With PBEsol, we obtain for NiPt (Pm-3m) a ρ of 16.55 g/cc, a mean nearest-neighbor separation of 2.548 Å, a lattice constant a of 2.942 Å and a mean bond length between the Ni site and its 8 nearest neighbours of 2.548 Å.
With PBE, we obtain for orthorhombic Hf5Co9As7 (Amm2, orthorhombic) a V/N of 14.4 Å^3/atom.
Calculations on LaYAl2O6 (R32) (+2% uniaxial strain along [0001]) with r2SCAN yield an energy relative to the unstrained structure of 4.578 meV/atom and a uniaxial normal stress (compression negative) of 7.154 GPa.
Calculations on tetragonal KWN2F (P4/mmm, tetragonal) with PBE yield a formation enthalpy of -0.78 eV/atom.
Calculations on orthorhombic BeBr2 (Ibam, orthorhombic) (-3.6% axial strain in the [001] direction) with PBE+D3(BJ) yield a longest Be–X distance (X = first-shell neighbor) of 2.180 Å and a mean lateral strain ε_lat of 0.889 %.
With GFN1-xTB (tight binding), we obtain for WMoS3Se (Cm) (+1.5% biaxial strain in the (100) plane) a V/N of 18.0 Å^3/atom.
Calculations on trigonal PdNiSi (P3m1, trigonal) (+0.5% axial strain in the [1-100] direction) with PBEsol yield a lattice constant a of 3.958 Å, a c-axis length of 5.599 Å, a ρ of 8.476 g/cc, a mean nearest-neighbor separation of 2.348 Å, a shortest Ni–X distance (X in the first shell) of 2.227 Å and a longest Ni–X distance (X = first-shell neighbor) of 2.953 Å.
Calculations on tetragonal LuTaO4 (P-4m2, tetragonal) (pressure: 1.5 GPa) with PBE yield a calculated energy gap of 2.08 eV.
With PBEsol, we obtain for monoclinic InGa5P3As3 (Pm, monoclinic) (ε = -4.5% along [100], all other strain components zero) a hole effective mass m_h* harmonically averaged over directions of 0.174 m0, an energy relative to the unstrained structure of 20.81 meV/atom and a uniaxial normal stress (compression negative) of -6.730 GPa.
Calculations on orthorhombic ordered Si0.5Ge0.5 (Pmma, orthorhombic) with PBEsol yield a transverse acoustic velocity v_T in polycrystalline form of 3.789 km/s and a θ_D from the mean sound velocity of 450.3 K.
Calculations on hexagonal ZrCo6Ge3Si3 (P-6m2, hexagonal) (+2% (0001) biaxial strain) with PBEsol yield an energy relative to the unstrained structure of 10.95 meV/atom and an average of the two in-plane principal stresses (tension taken as positive) of 6.877 GPa.
With LDA, we obtain for BaCaTi2O6 (Fm-3m) a calculated energy gap of 1.76 eV.
With MACE-MPA-0 (machine-learned potential), we obtain for PrNi2Sb2 (I4/mmm) (remark: not the ground state) a formation enthalpy of -0.61 eV/atom.
Calculations on tetragonal Ti2HgC2 (P4mm, tetragonal) with MACE-MPA-0 (machine-learned potential) (remark: without LO-TO splitting) yield a maximum zone-center phonon frequency (no LO-TO splitting) of 565 cm⁻¹.
With PBE, we obtain for LiAgTa2O6 (R3) a calculated energy gap of 2.28 eV.
With PET-OMat-S (machine-learned potential), we obtain for trigonal InBN2 (P3m1, trigonal) (remark: without LO-TO splitting) a maximum zone-center phonon frequency (no LO-TO splitting) of 1128 cm⁻¹.
Calculations on monoclinic ZrCl4 (P2/c, monoclinic) with PBE+D2 (remark: doubtful) yield a hole effective mass m_h* harmonically averaged over directions of 1.984 m0.
Calculations on L12 Cu3Ag (Pm-3m) (+2% biaxial strain in the (001) plane, other dimensions held) with AM05 (remark: doubtful) yield an avg. Fermi velocity v_F of 8.732 10⁵ m/s.
With MACE-MPA-0 (machine-learned potential), we obtain for cubic NbCo (Pm-3m, cubic) (+1% axial strain in the [111] direction) an energy relative to the unstrained structure of 0.463 meV/atom and a uniaxial normal stress (compression negative) of 1.004 GPa.
With r2SCAN, we obtain for tetragonal LaPd2Ge2 (I4/mmm, tetragonal) (ε = +3% along [100], all other strain components zero) a mean nearest-neighbor separation of 2.699 Å, a shortest La–X distance (X in the first shell) of 3.328 Å and a longest La–X distance (X = first-shell neighbor) of 3.414 Å.
Calculations on trigonal LiInTe2 (P3m1, trigonal) (+1.5% (0001) biaxial strain) with PBEsol (remark: without LO-TO splitting) yield a maximum zone-center phonon frequency (no LO-TO splitting) of 355 cm⁻¹.
With PBE0, we obtain for rhombohedral Li2BiSbO6 (R3, rhombohedral) a calculated energy gap of 3.04 eV.
With LDA, we obtain for monoclinic InGaAl2Sb4 (Pm, monoclinic) (remark: doubtful: the gap is so narrow that the bands may be crossed or inverted) a calculated energy gap of 0.03 eV.
Calculations on hexagonal ordered PdSe0.5Te0.5 (P-6m2, hexagonal) (-1% (0001) biaxial strain) with PBE yield a V/N of 20.3 Å^3/atom.
Calculations on orthorhombic Na2ZnPbO4 (C2221, orthorhombic) with MACE-MPA-0+D3(BJ) (machine-learned potential) yield a V/N of 15.8 Å^3/atom.
Calculations on rhombohedral Ru2NiCu (R3m, rhombohedral) (in the Co2NiCu lattice) with PBEsol yield a D(E) averaged from about 0.2 eV below to about 0.2 eV above E_F of 0.955 states/eV per atom and an avg. Fermi velocity v_F of 3.720 10⁵ m/s.
With LDA, we obtain for Si2CGe (Cm) (+3% uniaxial strain along [100]) a D(E) averaged from about 0.4 eV below to about 0.4 eV above E_F of 0.197 states/eV per atom.
Calculations on CrMoO6 (P4/mmm) with PBE yield a ρ of 3.939 g/cc, a mean nearest-neighbor separation of 1.830 Å, a lattice constant a of 5.244 Å, a c-axis length of 3.739 Å and a mean bond length between the Cr site and its 6 nearest neighbours of 1.827 Å.
With PBEsol, we obtain for orthorhombic Ag2PbGeTe4 (Ama2, orthorhombic) (-1.6% (001) biaxial strain) a V/N of 29.3 Å^3/atom.
Experimentally, AuZn (Pm-3m) has a volume of 16.23 Å³/atom (diffraction). With r2SCAN, we obtain for B2 AuZn (Pm-3m, cubic) a V/N of 15.7 Å^3/atom.
With SevenNet-0+D3(BJ) (machine-learned potential), we obtain for Li2RhScO4 (P-3m1) (at 5 GPa) a V/N of 11.8 Å^3/atom.
With PBEsol, we obtain for monoclinic BaPbZr2O6 (Cm, monoclinic) (-2.25% (100) biaxial strain) (remark: doubtful) a hole effective mass m_h* harmonically averaged over directions of 1.617 m0.